DFT results

crystal	space group	system	functional	remark	result	experiment
hexagonal P1 Ta1	P-6m2, No. 187	-	PET-OMAD-S (machine-learned potential)	-	bulk modulus 198 GPa	P1 Ta1 (I41md): bulk modulus 225 GPa (synchrotron XRD in a diamond anvil cell)
Mg2GeSiO6	R3	Al substituting for Si, 1 in 4	GGA-PBE	-	substitution energy 1.71 eV	-
cubic Cu1 S2	Pa-3, No. 205	(001)-oriented surface, 11.5 Å thick layer	GGA-PBE	doubtful: it includes the strain energy of another functional's geometry	surface energy 0.08 J/m²	-
orthorhombic Au1 Ge2 Zn1	Pmn2_1, No. 31	(100)-oriented surface, 4.0 Å thick layer	GGA-PBE	-	surface energy 0.51 J/m²	-